Simulation summary

A neutral gallium monovacancy (V_Ga) in ScInGaN3 (space group Imm2) (in-plane biaxial strain of -2.4%, (001)-oriented ({001} in the tetragonal setting), supercell size 30 atoms, elemental reference states) was studied in TPSS (remark: doubtful: it includes the strain energy of another functional's geometry), where its E_f equals 7.19 eV. A neutral lithium-on-selenium antisite (Li_Se) in Li3PS2Se2 (space group P-421m) (simulation box of 32 atoms) was studied in PBE, where its theoretical largest gap near EF equals 0.979 eV and its theoretical energy gap between occupied and unoccupied states equals 0.000 eV. A neutral carbon interstitial defect (C_i) in NiSi (nickel monosilicide) (space group Pmmn) (simulation box of 32 atoms) was studied in PBEsol, where its density of electronic states g(E) within roughly 0.4 eV on either side of the Fermi level equals 0.311 states/eV per atom. Hf3TiN4 (space group Pm-3m) was studied in WC, where its density of electronic states g(E) within roughly 0.4 eV on either side of the Fermi level equals 0.360 states/eV per atom. CsTlAgTiF6 (space group F-43m) was studied in PBE, where its formation energy from the elements equals -2.47 eV per atom. A neutral In vacancy in InAl3O6 (space group R3) (40-atom cell) was studied in PBE+D4, where its total magnetic moment per cell equals 3 μB and its max. atomic spin moment ms equals 0.561 μB. WCrN2(110) surface (space group I4mm) (3.9 Å thick film) was studied in SevenNet-l3i5 (machine-learned potential), where its surface energy σ equals 1.59 J m⁻². Within PBE, AgTaO3 (silver tantalate) (space group R-3c) is found to have a unit-cell edge length a of 5.565 Å, a lattice parameter c of 13.93 Å, a crystal density of 8.982 g/cm³, an avg. NN distance rNN of 2.098 Å and a mean Ta–neighbor distance (6 nearest neighbors) of 2.009 Å. When AgTaO3 (perovskite type) is measured, the density is 9.244 g/cm³ (X-ray cell volume). Within r²SCAN, a (100)-oriented surface of titania(B) (11.6 Å thick film) (remark: doubtful: the cell's symmetry or starting geometry may have kept it from a lower structure) is found to have an E_vac − E_VBM of 6.33 eV. Experimentally, TiO2 (anatase, I41/amd) has an ionisation energy of 7.3 eV (valence band maximum relative to vacuum). Antimony substituting for selenium (Sb_Se) (site 4 of 7) in In7GaTeSe7 (space group P3m1) (1/28 substitution) was studied in PBE+D3(BJ) (remark: doubtful: the moment doesn't fit the electron count, so bands are partly filled on this k-mesh), where its total magnetic moment per cell equals 0.870 μB and its max. atomic spin moment ms equals 0.102 μB. Within vdW-DF-cx, a freestanding sheet of AgSiF6 (space group P-1) (2-layer) is found to have an energy of cleavage of 0.65 J m⁻². TiTa2NbC4(11-20) surface (space group R3m) (6.3 Å thick film) was studied in PBE, where its workfunction equals 4.12 eV. Within PBE, ScGaAl2N4(010) surface (space group Cm) (4.9 Å thick film) is found to have an E_vac − E_VBM of 4.81 eV. A neutral tellurium monovacancy (V_Te) (site 3 of 6) in a sheet of BiSb3Te6 (20 atoms per supercell, pure elements as reference) was studied in PET-OMat-S (machine-learned potential), where its E_f equals 1.81 eV. CdSiN2(11-20) surface (space group R3m) (9.4 Å thick film) was studied in SCAN, where its theoretical energy gap equals 0.57 eV. Within PBEsol, LiH (space group Fm-3m) is found to have a volume of 8.0 A^3/atom. When it is measured, the volume is 8.16 Å³/atom (diffraction). Within revTPSS, a freestanding sheet of 2H-tin(IV) sulfide (2-layer) is found to have an E_vac − E_VBM of 6.79 eV. In the lab, SnS2 (P-3m1) shows an ionisation energy of 6.44 eV (single crystal, 300 K, slight surface contamination, possible band bending, XPS). Within PBE, a neutral hydrogen interstitial defect (H_i) in WTiIr2O8 (space group Immm) (simulation box of 24 atoms) is found to have a density of electronic states g(E) within roughly 0.4 eV on either side of the Fermi level of 0.279 states/eV per atom. Within PET-MAD-S 1.6 (machine-learned potential), HgZnS2(11-20) surface (space group P3m1) (3.9 Å thick film) is found to have a surface energy σ of 0.25 J m⁻². Within PBE+D3(BJ), a freestanding sheet of CaCdI4 (space group P2/m) (2-layer) is found to have an electron affinity (EA) of 4.09 eV. Within SevenNet-0 (machine-learned potential), theta-aluminum oxide(001) surface (10.9 Å thick film) is found to have a surface energy σ of 1.32 J m⁻². Experimentally, Al2O3 (phase not stated) has a mean surface energy of 0.905 J/m² (face). Within PBEsol, a (100) film of Mo2SiGe (about 10 Å thick, with V for the outermost Mo) is found to have a density of electronic states g(E) within roughly 0.2 eV on either side of the Fermi level of 0.812 states/eV per atom. Within PBEsol, SnSi2CGe2(100) surface (space group Imm2) (7.7 Å thick film) (remark: doubtful: it includes the strain energy of another functional's geometry) is found to have a surface energy σ of 1.24 J m⁻². Within HSE06, a neutral Se-on-Sn antisite in TiSnS3Se (space group P3m1) (24-atom cell) is found to have a theoretical largest gap near EF of 0.987 eV and a theoretical energy gap between occupied and unoccupied states of 0.987 eV. Within PBEsol, Li2GeO3 (lithium metagermanate) (space group Cmc21) is found to have a volume of 10.6 A^3/atom. In experiments on it, the volume is 10.66 Å³/atom (diffraction). CSi3 (space group P3m1) was studied in PBEsol, where its density of electronic states g(E) within roughly 0.2 eV on either side of the Fermi level equals 0.246 states/eV per atom and its mean Fermi speed equals 5.516 10⁵ m/s. 1T-nickel ditelluride(11-20) surface (space group P-3m1) (3.9 Å thick film) was studied in r²SCAN (remark: doubtful: it includes the strain energy of another functional's geometry), where its surface energy σ equals 0.42 J m⁻². Within PBE+D3, KHS (potassium hydrogen sulfide) (space group P21/m) is found to have a theoretical lowest direct bandgap of 3.379 eV. Within PBEsol, HgPb2Sn(010) surface (space group Cm) (5.1 Å thick film) is found to have a workfunction of 4.10 eV. A (110)-cut slab of BN (boron nitride) (roughly 9 Å in thickness, outermost B sites occupied by Al) was studied in MS2, where its electron affinity (EA) equals 2.52 eV. Within PBEsol, MnSbS2Br(010) surface (space group C2/m) (7.6 Å thick film) is found to have an avg. NN distance rNN of 2.465 Å, an extent of the slab's atomic coordinates along the surface normal of 6.163 Å and a separation of the closest pair of atoms of 2.382 Å. Within r²SCAN, PdNi4(10-11) surface (space group R-3m) (8.9 Å thick film) (remark: doubtful: it includes the strain energy of another functional's geometry) is found to have a surface energy σ of 2.01 J m⁻².